Calculated properties

Crystal & Space group & Case & Method & Calculated minimum direct band gap [eV] & experiment \\
\hline
tetragonal BTO & No. 99 & - & GGA-PBEsol & 2.177 & smallest direct gap 3.13 eV (tetragonal, single crystal, 298 K, from k^2 extrapolation, optical absorption edge) \\
Li$_{2}$PdH$_{4}$ & No. 139 & (001) plane strained biaxially by +3% & r²SCAN & 2.343 & - \\
zinc blende aluminum arsenide & - & (110) plane strained biaxially by -0.8% & GW (G₀W₀@PBEsol) & 2.972 & unstrained AlAs (zincblende, F-43m): smallest direct gap 3.0 eV \\
W$_{2}$Se$_{3}$S & No. 8 & - & optB88-vdW & 1.448 & - \\
Sr$_{2}$PbMoO$_{6}$ & No. 225 & under 4.5 GPa pressure & vdW-DF-cx & 0.424 & - \\
HfSi3O8 & Cmmm & - & GGA-PBE & 3.410 & - \\
GaAlO3 & R3c & - & HSE06@PBE & 5.758 & GaAlO3 (alloy, R-3c): band gap 6.45 eV (film, XPS energy-loss onset) \\
GeSi$_{4}$C$_{5}$ & No. 44 & with the lattice vectors of SnSi$_{4}$C$_{5}$ & GFN1-xTB (tight binding) & 2.135 & - \\
ScCdInO$_{4}$ & No. 160 & - & HSE06 & 2.818 & - \\
Pb$_{2}$ZrSnO$_{6}$ & No. 160 & -0.75% [0001] uniaxial strain & HSE06@PBE & 4.508 & - \\
SnGeS$_{4}$ & No. 164 & - & LDA & 1.107 & - \\
hafnium silicate & No. 166 & (0001) in-plane biaxial strain of +1.5%, no out-of-plane cell relaxation & HSE06@PBE & 6.301 & - \\
Bi2Te3 & R-3m & -1.5% biaxial strain in the (0001) plane & HSE06@PBE & 0.597 & unstrained Bi2Te3 (R-3m): smallest direct gap 0.18 eV \\
ZrS2 & P42/nmc & - & GW (G₀W₀@PBEsol) & 1.605 & - \\
CuPt-ordered GaAlAs2 & R3m & - & PBE+D3(BJ) & 0.845 & - \\
wurtzite ZnO & P63mc & - & HSE06@PBE & 2.457 & band gap 3.2 eV (wurtzite) \\
marcasite-type osmium diphosphide & No. 58 & +2% [100] uniaxial strain & HSE06 & 1.815 & - \\
Cd$_{5}$S$_{3}$Se$_{2}$ & No. 160 & - & GGA-PBEsol & 0.549 & - \\
tin monoxide & - & free-standing 2D crystal & HSE06@PBE & 3.557 & - \\
zinc blende gallium antimonide & No. 216 & - & GGA-PBE & 0.248 & band gap 0.7 eV (zincblende, 300 K) \\
magnesium hafnate & No. 99 & - & PBEsol0 & 4.672 & - \\
Hf$_{3}$Si$_{3}$N$_{8}$ & No. 5 & - & HSE06@PBE & 3.003 & - \\
Ge$_{3}$Cl$_{8}$ & No. 14 & uniaxial [010] strain of +1.6%, laterally clamped & rev-vdW-DF2 & 1.540 & - \\
CTiO$_{4}$ & No. 216 & - & GW (G₀W₀@PBE) & 6.437 & - \\